Simulation summary

MACE-MPA-0 (machine-learned potential) gives Er3InO (space group No. 221) a mean atomic volume of 22 A^3/atom. r2SCAN meta-GGA gives Cs2KCdF6 (space group No. 12) (remark: doubtful; without LO-TO splitting) a highest phonon wavenumber at q = 0 (without LO–TO splitting) of 424 cm-1. r2SCAN meta-GGA gives ZrAgNi4 (space group F-43m) (remark: without LO-TO splitting) a highest phonon wavenumber at q = 0 (without LO–TO splitting) of 362 cm-1. HSE06 hybrid DFT gives MgCdPbZnSe4 (space group No. 82) (+2% [110] uniaxial strain) a theoretical lowest direct bandgap of 2.820 eV. r2SCAN meta-GGA gives In4GaAs3Sb2 (space group No. 160) ((11-20) in-plane biaxial strain of +1%) a mean atomic volume of 30 A^3/atom. r²SCANh predicts that LiVS3 (space group No. 8) has a theoretical energy band gap of 1.7 eV. r2SCAN meta-GGA predicts that Ba4N2HI (space group No. 166) has an E_form of -1.0 eV/atom. DFT (PBEsol) predicts that KMgRhH6 (space group No. 216) has a mean atomic volume of 10 A^3/atom. r2SCAN meta-GGA predicts that YScGe2 (space group No. 38) (remark: without LO-TO splitting) has a highest phonon wavenumber at q = 0 (without LO–TO splitting) of 232 cm-1. WC gives Ca2Mg3Pd (space group No. 166) (remark: doubtful) a D(E) averaged from about 0.2 eV below to about 0.2 eV above E_F of 0.549 states/eV per atom. HSE06 hybrid DFT gives BaZn2SiSn (space group I4mm) a D(E) averaged from about 0.2 eV below to about 0.2 eV above E_F of 0.182 states/eV per atom. GFN1-xTB (tight binding) predicts that SnSi7 (space group No. 156) ((0001) in-plane biaxial strain of +1.2%) has a mean atomic volume of 23 A^3/atom. r2SCAN meta-GGA gives TiHfZr2 (space group No. 123) an E_form of 0.1 eV/atom. r2SCAN meta-GGA predicts that LiO (space group C2/m) (-2.4% uniaxial strain along [010]) has a mean atomic volume of 9 A^3/atom. When unstrained LiO (P63/mmc) is measured, the volume is 8.37 Å³/atom (diffraction). HSE06 hybrid DFT predicts that B2PSb (space group R3m) (+4.5% biaxial strain in the (0001) plane) has a theoretical energy band gap of 1.2 eV. MS-PBEl predicts that Ta2Nb2CN (space group No. 156) ((0001) in-plane biaxial strain of +2%) has a mean atomic volume of 14 A^3/atom.